AuCuSn2 in P-3m1, -1.5% biaxial strain in the (0001) plane by PBEsol → volume 20.0 Å³/atom
Mg2SiO4 (magnesium orthosilicate) in Fd-3m by PET-OMat-S+D3(BJ) (machine-learned potential) → volume 9.4 Å³/atom; vs measured: volume = 9.36 Å³/atom (diffraction)
Pb2ZrTiO6 in Amm2 by PBE → volume 14.5 Å³/atom
CuIn in P4/mmm by PW91 → volume 18.0 Å³/atom
Cd2PF in R-3m by PBEsol → volume 17.6 Å³/atom
NiAs-type titanium monosulfide, +1% uniaxial strain along [0001] by LDA → volume 14.0 Å³/atom; vs measured: unstrained TiS (P63/mmc): volume = 15.18 Å³/atom (diffraction)
CuCl in Fm-3m by PBEsol → volume 15.7 Å³/atom; vs measured: CuCl (P63mc): volume = 21.25 Å³/atom (diffraction)
SnO2 (tin dioxide) in P42/nmc by PET-OMAD-S (machine-learned potential) → volume 11.4 Å³/atom; vs measured: SnO2 (P42/mnm): volume = 11.97 Å³/atom (diffraction)
Ni3Pt3Fe2 in Pmmm by PBEsol → volume 12.6 Å³/atom
WTa2HfC4 in R3m, -2% biaxial strain in the (0001) plane by MACE-MPA-0 (machine-learned potential) → volume 11.0 Å³/atom
GeSi2N4 in P21/m, -1% biaxial strain in the (010) plane by GFN1-xTB (tight binding) → volume 11.7 Å³/atom
SnAl2PbO6 in I-42m by r²SCAN → volume 10.5 Å³/atom
ZnLiNaO2 in I4mm, at 7.5 GPa by PBEsol → volume 11.3 Å³/atom
B2NP in P3m1, +0.5% uniaxial strain along [1-100] by LDA → volume 8.6 Å³/atom
TiN (titanium nitride) by LDA → volume 9.1 Å³/atom; vs measured: volume = 9.49 Å³/atom (diffraction)
S (sulfur) in P3121 by PBE+D3(BJ) → volume 23.8 Å³/atom; vs measured: S (Fddd): volume = 25.32 Å³/atom (diffraction)
Pd2Ba2LiNaH6 in P-3m1 by PBE+SOC → volume 15.6 Å³/atom
Bi2PrO4I in P4/mmm, at 12 GPa by PBEsol → volume 16.2 Å³/atom; vs measured: Bi2PrO4I (P4/mmm) at ambient pressure: volume = 18.94 Å³/atom (diffraction)
Ba2In2O5 (barium indate) in Pmm2 by PBE → volume 17.6 Å³/atom; vs measured: Ba2In2O5 (Ima2): volume = 16.97 Å³/atom (diffraction)
ZnMg2CdS3Se in Cm, -1.2% biaxial strain in the (001) plane by SevenNet-0+D3(BJ) (machine-learned potential) → volume 22.9 Å³/atom
1T-hafnium diselenide by optB88-vdW → volume 25.4 Å³/atom
Zr3HfSe8 in P-4m2, at 1.5 GPa by PET-MAD-S 1.6 (machine-learned potential) → volume 24.0 Å³/atom
ZnMgGe2O6 in R3 by BLYP → volume 10.7 Å³/atom
NbTa4C5 in R-3m, -1% uniaxial strain along [0001] by SevenNet-0 (machine-learned potential) → volume 11.3 Å³/atom
Pb2SbVO6 in Pmm2, -0.5% uniaxial strain along [010] by SevenNet-0 (machine-learned potential) → volume 13.4 Å³/atom
Sn6S in P-31c by rev-vdW-DF2 → volume 26.3 Å³/atom
CuCo4 in Cm, -2% uniaxial strain along [100] by SevenNet-0 (machine-learned potential) → volume 11.1 Å³/atom
CdHgTe2 in Cm, Cm order with 56% unlike pairs by MACE-MPA-0 (machine-learned potential) → volume 36.9 Å³/atom
AlSc3N4 in Cm by r²SCAN → volume 12.6 Å³/atom
As3N5 in Imm2 by SevenNet-0 (machine-learned potential) → volume 12.0 Å³/atom
MnNa2Cl4 in Pbam, +1.5% uniaxial strain along [001] by PBE → volume 23.3 Å³/atom; vs measured: unstrained MnNa2Cl4 (Pbam): volume = 22.66 Å³/atom (diffraction)
CaMgTe2Se8 in I-4, at 4 GPa by PBEsol → volume 24.0 Å³/atom